[r2SCAN] Zn5S4Te (space group Imm2, orthorhombic): volume = 21.2 Å³ per atom
[HSE06] Mn2FePb (space group P4/mmm) (remark: doubtful): volume = 18.3 Å³ per atom
[HSE12] LaZn4 (space group I4/mmm): volume = 19.5 Å³ per atom [experiment: LaZn4 (Cmcm): volume 20.01 Å³/atom (296 K, diffraction)]
[PBEsol] Cs2MgICl3 (space group Immm): volume = 35.0 Å³ per atom